- Ba2SeTe (P4/mmm), (110) surface, 16.9 Å film: PET-OMat-S (machine-learned potential) surface energy σ 0.24 J/m²
- ZrTaC₂ (P3m1, trigonal), neutral V_C (site 3 of 6), 36-site supercell, all Δμ = 0 relative to the elemental phases: MS-PBEl (remark: doubtful: it includes the strain energy of another functional's geometry) energy of formation 0.33 eV
- In3GaSeS3 (Pm): PBEsol (remark: doubtful: it relaxed to a cell whose proportions differ from the given one's by over 8%) calculated largest energy gap near the Fermi level 1.086 eV, calculated energy of the lowest unoccupied state relative to the highest occupied state 1.086 eV
- Fe₄Pd₅ (I4/mmm, tetragonal), (100) slab, d_slab = 8.0 Å: HSE06 total magnetic moment per atom 1.65 μB per atom
- Ca₃YAl₈ (P3m1, trigonal), Sn_Al (site 3 of 4), 1 of 24 replaced: PBEsol substitution energy E_sub -0.21 eV
- TaV₂W₃ (P4/mmm, tetragonal): HSE06 (remark: doubtful: it includes the strain energy of another functional's geometry) formation energy per atom -0.07 eV/atom
- Mg₂Y₃Au₃In (Amm2, orthorhombic): PET-OMat-S (machine-learned potential) formation energy per atom -0.74 eV/atom
- Co2Cu2Ni (C2/m): rev-vdW-DF2 calculated bandgap energy 0.00 eV
- FePtPd2 (P4/mmm), neutral Pd-on-Fe antisite, 32-atom cell: BEEF-vdW D(E) averaged from about 0.4 eV below to about 0.4 eV above E_F 0.994 states/eV per atom, spin polarisation in the vicinity of the Fermi level -38.03 %, total magnetization of the cell 29.84 Bohr magnetons, largest on-site spin moment 3.227 Bohr magnetons
- CrAs₂ (Pnn2, orthorhombic), neutral Oᵢ, 36-atom cell, As-rich growth conditions: r²SCAN (remark: doubtful: it includes the strain energy of another functional's geometry) energy of formation -0.24 eV
- Nb2Pd (P4/nmm), Ta substituting for Nb (next to 13 Nb and 1 Pd), 1 in 16: r2SCAN+SOC D(E) averaged from about 0.4 eV below to about 0.4 eV above E_F 0.790 states/eV per atom
- Nb2Fe (I4/mmm), (100) surface, 6.2 Å film: r2SCAN+rVV10 (remark: doubtful: it includes the strain energy of another functional's geometry) surface energy σ 2.82 J/m²
- Lu2Si2O7 (P21/m), neutral O vacancy (site 5 of 5), 44-atom cell: MS1 calculated largest energy gap near the Fermi level 4.162 eV, calculated energy of the lowest unoccupied state relative to the highest occupied state 4.162 eV [lab value: undoped Lu2Si2O7 (C2/m): optical gap = 7.15 eV (10 K, exciton peak in synchrotron VUV luminescence excitation)]
- Rb₂HgO₂ (I4/mmm, tetragonal): HSE12s+SOC calculated lowest direct bandgap 3.845 eV
- Au5Cu4 (I4/mmm), (001) surface, 5.5 Å film: EAM (force field) surface energy σ 1.29 J/m²
- Hf₂VN₃ (P3̄m1, trigonal), neutral Hf_V, 24-atom supercell: r²SCAN (remark: doubtful) average outward relaxation of the first-neighbor shell around the defect 0.019 angstrom, largest displacement magnitude among host-lattice atoms 0.068 angstrom